Calculated properties

compound, symmetry, system, method, remark, result, measured
V8N, Fm-3m, -, PBEsol, -, lowest ω_opt(Γ) (< 0 if imaginary) -98.10 cm^-1, -
Ru3AgNi2, P3m1, -, WC, -, net magnetization 0.09 μB/atom, -
GeSiN2O, "Cm, no. 8", +0.5% (001) biaxial strain, PET-MAD-S 1.6 (machine-learned potential), -, V/N 13.0 Å³/atom, -
AgVTi2, "P42/mmc, no. 131", -, optB88-vdW, -, "near-Fermi-level density of states (DOS, window half-width ≈ 0.2 eV) 0.991 states/eV per atom", -
ScInAl2N4, P2/m, -, PBEsol, -, lowest ω_opt(Γ) (< 0 if imaginary) 152.0 cm^-1; mean clamped-ion dielectric constant 7.629; orientation-averaged phonon thermal conductivity at 300 K 14.12 W/m·K; orientation-averaged phonon thermal conductivity at 300 K for isotopically pure material 14.13 W/m·K; static refractive index n(0) averaged over directions 2.762, -
Ti2Mo, I4/mmm, -, HSE06, doubtful: it includes the strain energy of another functional's geometry, E_form -0.01 eV per atom, -
In2Zn4YLaMg2, "C222, no. 21", -, r2SCAN+SOC, -, V/N 21.6 Å³/atom, -
InCu2, "R3m, no. 160", lattice parameters set to Ag2In values, PBEsol, -, "near-Fermi-level density of states (DOS, window half-width ≈ 0.2 eV) 0.371 states/eV per atom; orientationally averaged unscreened plasma frequency 7.682 eV; Drude plasma frequency for light polarized in the basal plane 7.757 eV; unscreened plasma frequency along c 7.530 eV; orientationally averaged ρλ figure of merit 9.292 10⁻¹⁶ Ω m²; product of resistivity and electron mean free path in the ab plane 9.037 10⁻¹⁶ Ω m²", -
Cs2BaCaZnSe4, Cm, +2% biaxial strain in the (010) plane, BEEF-vdW, -, "strain energy E_s 2.621 meV/atom; average in-plane normal stress (+ tensile, − compressive) 0.558 GPa", -
Cd2Zn2S3Te, P3m1, -, r²SCAN, without LO-TO splitting, highest Γ-point phonon frequency 323 cm^-1, -
HgBr2, "P3m1, no. 156", -, rVV10, -, V/N 30.2 Å³/atom, HgBr2 (Cmc21): volume 32.73 Å³/atom (diffraction)
GaZn2Ti3, "P4/mmm, no. 123", "(001) plane strained biaxially by +1.5%, remaining dimensions unchanged", PBEsol, -, theoretical E_gap 0.00 eV, -